Computed values

formula & space group & case & method & remark & result & lab value \\
\hline
ThAs2 & P4/nmm & - & r²SCAN+SOC & - & calculated energy gap 0.00 eV & - \\
ordered Sn$_{0.5}$GeSi$_{1.5}$N$_{4}$ & #6 & under biaxial strain of +1.2% in the (001) plane & LDA & - & calculated energy gap 2.43 eV & - \\
β-anhydrous magnesium chloride & #164 & - & PBE+D3(BJ) & - & lowest zone-center optical phonon frequency (negative if imaginary) 157.6 cm-1; average high-frequency dielectric constant 2.894 & - \\
ordered Mg$_{0.25}$Cd$_{0.25}$Zn$_{0.5}$O & #156 & under biaxial strain of -1% in the (11$\bar{2}$0) plane & PBE & - & hole effective mass m$_{h}$* harmonically averaged over directions 0.775 m0 & - \\
Sn2Ge3Si3 & P3m1 & - & rev-vdW-DF2 & - & ΔE$_{f}$ 0.12 eV per atom & - \\
Cr$_{3}$VNi$_{2}$O$_{8}$ & #8 & - & PBE+U & - & magnetic moment 0.07 μ_B/atom & - \\
InGaAl2P4 & P3m1 & +3% biaxial strain in the (0001) plane & PBE0 & - & calculated energy gap 2.25 eV & - \\
CsCl-type AuLi & Pm-3m & - & PET-MAD-S 1.6 (machine-learned potential) & - & ΔE$_{f}$ -0.54 eV per atom & - \\
TiGeSi$_{2}$O$_{8}$ & #156 & at a pressure of 10 GPa & rSCAN & - & hole effective mass m$_{h}$* harmonically averaged over directions 1.790 m0 & - \\
yttrium hexaboride (YB$_{6}$) & #221 & - & PBEsol & - & mean density of states in a window of roughly ±0.2 eV centred on E$_{F}$ 0.120 states/eV per atom & - \\
ordered NaTa$_{0.5}$Nb$_{0.5}$O$_{3}$ & #5 & - & PBE & - & average distance from the Na site to its 4 nearest neighbors 2.355 angstrom & - \\
CdBa$_{3}$Sb$_{2}$O$_{9}$ & #164 & - & SevenNet-0 (machine-learned potential) & - & V/N 15.0 A^3/atom & - \\
CoLi$_{2}$Cl$_{4}$ & #65 & +1.5% axial strain in the [010] direction & r²SCANh & - & magnetic moment 0.43 μ_B/atom & unstrained CoLi2Cl4 (Cmmm): saturation moment per atom = 0.34 μB (powder, in a saturating field, 2.5 K, SQUID magnetisation at 70 kOe) \\
Y3InN4 & C2/c & - & r2SCAN & - & V/N 14.2 A^3/atom & - \\
SnSi$_{6}$Ge$_{7}$ & #146 & under biaxial strain of +1.6% in the (0001) plane & vdW-DF2 & - & calculated smallest valence-to-conduction band gap at the same k-point 0.744 eV & - \\
cubic perovskite BiAlO3 & Pm-3m & - & MACE-MPA-0+D3(BJ) (machine-learned potential) & - & ΔE$_{f}$ -2.28 eV per atom & - \\
MoW$_{2}$C$_{2}$Si & #38 & - & PET-MAD-S 1.6 (machine-learned potential) & - & shear modulus (VRH average) 88.71 GPa; Young's modulus E in the Hill approximation 239.6 GPa & - \\
B2 MnNi & - & - & PBEsol & - & V/N 11.8 A^3/atom & volume = 13.23 Å³/atom (diffraction) \\
ZnNa$_{2}$Si$_{2}$O$_{6}$ & #43 & - & PET-OMat-S+D3(BJ) (machine-learned potential) & - & V/N 12.9 A^3/atom & volume = 12.87 Å³/atom (diffraction) \\
Zn$_{3}$Mg$_{4}$O$_{7}$ & #160 & at a pressure of 2 GPa & PBEsol+D3 & - & calculated energy gap 2.32 eV & - \\
MoZrCN & #164 & - & PW91 & doubtful: it includes the strain energy of another functional's geometry & ΔE$_{f}$ -0.46 eV per atom & - \\
hexagonal ReB2 & P63/mmc & at 3 GPa & SevenNet-l3i5 (machine-learned potential) & - & V/N 9.1 A^3/atom & ReB2 (P63/mmc) at ambient pressure: volume = 9.08 Å³/atom (diffraction) \\
NbHf$_{4}$ & #164 & at a pressure of 0.5 GPa & LDA & - & relative volume variation -0.392 % & - \\
Mn$_{3}$YBa$_{2}$O$_{7}$ & #47 & - & r2SCAN & - & magnetic moment 0.99 μ_B/atom & - \\
ZnPbTe$_{2}$ & #156 & - & optB88-vdW & without LO-TO splitting & highest-frequency Γ mode without LO–TO splitting 189 cm-1 & - \\
VTiHf$_{2}$O$_{8}$ & #8 & -0.75% axial strain in the [001] direction & r2SCAN & - & magnetic moment 0.08 μ_B/atom & - \\
HfSiCSn & Pmm2 & - & MS2 & - & mean density of states in a window of roughly ±0.2 eV centred on E$_{F}$ 0.713 states/eV per atom; Fermi-surface average of v$_{F}$ 3.287 10⁵ m/s & - \\
Al$_{2}$CuAuO$_{4}$ & #187 & - & SevenNet-l3i5 (machine-learned potential) & - & incompressibility 171 GPa & - \\
AlGa$_{2}$P$_{3}$ & #44 & - & MACE-MPA-0 (machine-learned potential) & - & shear modulus (VRH average) 42.13 GPa; Young's modulus E in the Hill approximation 108.5 GPa & - \\
CoRuPd$_{2}$Ge$_{2}$ & #187 & - & SevenNet-l3i5 (machine-learned potential) & - & V/N 14.0 A^3/atom & - \\
As & - & sheet, +3% uniaxial strain in its plane, at right angles to a shortest lattice vector, other dimensions held & HSE06 & - & calculated smallest valence-to-conduction band gap at the same k-point 0.923 eV & - \\
alpha-germanium & - & - & Tersoff (force field) & - & V/N 22.6 A^3/atom & volume = 22.64 Å³/atom (298 K, diffraction) \\